Pt3Pd3Ag3AlIn2 (space group Cmm2) was studied in LDA, where its DOS within ~0.4 eV of E_F equals 0.287 states/eV per atom. anti-NiAs-type NbN was studied in PBEsol, where its DOS within ~0.4 eV of E_F equals 0.218 states/eV per atom. ZrPtNiZn (space group Imm2, no. 44) was studied in r2SCAN+rVV10, where its DOS within ~0.4 eV of E_F equals 0.616 states/eV per atom. Within AM05, Co2PtNiAlSi (space group I212121) (-1.5% biaxial strain in the (100) plane, other dimensions held) is found to have a DOS within ~0.4 eV of E_F of 0.967 states/eV per atom. ZrPt6Si4 (space group P-6m2, no. 187) was studied in HSE06 (remark: doubtful: the average over energy may be far from the value at the Fermi level itself, and can even change the other way), where its DOS within ~0.4 eV of E_F equals 0.255 states/eV per atom. Zr4TiVN6 (space group P3m1, no. 156) was studied in PBEsol, where its DOS within ~0.4 eV of E_F equals 0.443 states/eV per atom, its Voigt–Reuss–Hill shear modulus equals 160.3 GPa, its polycrystalline Young's modulus (Hill) equals 403.4 GPa, its C11 equals 470.8 GPa, its C12 equals 161.6 GPa and its C13 equals 196.6 GPa. Within WC, Mg2CoZn3 (space group R-3m) is found to have a DOS within ~0.4 eV of E_F of 0.473 states/eV per atom. PdGaO2 (space group R-3m, no. 166) was studied in vdW-DF-cx, where its DOS within ~0.4 eV of E_F equals 0.186 states/eV per atom. Within rev-vdW-DF2, NbWAl (space group Imma, no. 74) is found to have a DOS within ~0.4 eV of E_F of 0.661 states/eV per atom. Pb3CdSn2Te6 (space group Amm2, no. 38) was studied in vdW-DF3-opt1, where its DOS within ~0.4 eV of E_F equals 0.159 states/eV per atom. TaIr2Au (space group Immm, no. 71) was studied in HSE06, where its DOS within ~0.4 eV of E_F equals 0.388 states/eV per atom. CoPt (space group Pmma, no. 51) was studied in r²SCAN (remark: not the ground state), where its DOS within ~0.4 eV of E_F equals 0.834 states/eV per atom and its maximum site-projected spin moment equals 2.199 μB. As measured, CoPt (P4/mmm) has an ordered moment of 1.7 μB (powder, for Co, neutron diffraction). Cu4SiGeTe6 (space group Cm) was studied in PBEsol, where its DOS within ~0.4 eV of E_F equals 0.223 states/eV per atom. Ti4Cu3Hg (space group I4/mmm, no. 139) was studied in PBEsol, where its DOS within ~0.4 eV of E_F equals 1.124 states/eV per atom, its Voigt–Reuss–Hill shear modulus equals 29.37 GPa, its polycrystalline Young's modulus (Hill) equals 82.18 GPa, its highest Γ-point phonon frequency of the simulation cell equals 306.0 cm⁻¹, its enthalpy of mixing ΔH_mix from the P4/mmm end members TiHg and TiCu equals 39.89 meV per atom and its isotropic Poisson ratio (VRH) equals 0.399. Co3InN (space group Pm-3m, no. 221) was studied in PBEsol, where its DOS within ~0.4 eV of E_F equals 0.785 states/eV per atom, its electron spin polarization in an energy window around E_F equals -36.23 % and its maximum site-projected spin moment equals 0.852 μB. InBiSbTe (space group P-1) was studied in PBEsol, where its DOS within ~0.4 eV of E_F equals 0.358 states/eV per atom and its enthalpy of mixing ΔH_mix from the P-1 end members InSb2Te and InBi2Te equals -10.73 meV per atom. Within optB88-vdW, Re4S5Se3 (space group Cm, no. 8) (remark: doubtful: the cells may differ in a second way, such as a distortion that only some of them made, so their differences needn't come from the stated change) is found to have a DOS within ~0.4 eV of E_F of 0.304 states/eV per atom. Au3Cu2Ag (space group C2/m, no. 12) was studied in MS1, where its DOS within ~0.4 eV of E_F equals 0.264 states/eV per atom. Zr6PtSb2 (space group P-62m) was studied in PBEsol, where its DOS within ~0.4 eV of E_F equals 0.730 states/eV per atom. Within PBEsol, antiperovskite Sc3InC (space group Pm-3m) is found to have a DOS within ~0.4 eV of E_F of 0.330 states/eV per atom, a Voigt–Reuss–Hill shear modulus of 88.27 GPa, a polycrystalline Young's modulus (Hill) of 207.1 GPa, a C11 of 231.3 GPa, a C12 of 42.67 GPa and a C44 of 84.46 GPa. NbV5N3 (space group Cm, no. 8) was studied in LDA, where its DOS within ~0.4 eV of E_F equals 0.619 states/eV per atom. Within r²SCAN, BaMgAu2Zn2 (space group C2/m, no. 12) is found to have a DOS within ~0.4 eV of E_F of 0.433 states/eV per atom. Within LDA, Sr5CaAg4Zn2 (space group C2/m, no. 12) is found to have a DOS within ~0.4 eV of E_F of 0.702 states/eV per atom. TiTaNbAl9 (space group Fmm2, no. 42) was studied in PBEsol, where its DOS within ~0.4 eV of E_F equals 0.276 states/eV per atom, its Voigt–Reuss–Hill shear modulus equals 104.3 GPa, its polycrystalline Young's modulus (Hill) equals 246.2 GPa, its isotropic Poisson ratio (VRH) equals 0.180, its speed of sound (longitudinal, polycrystalline) equals 7.307 km s⁻¹ and its shear sound speed (polycrystalline) equals 4.566 km s⁻¹.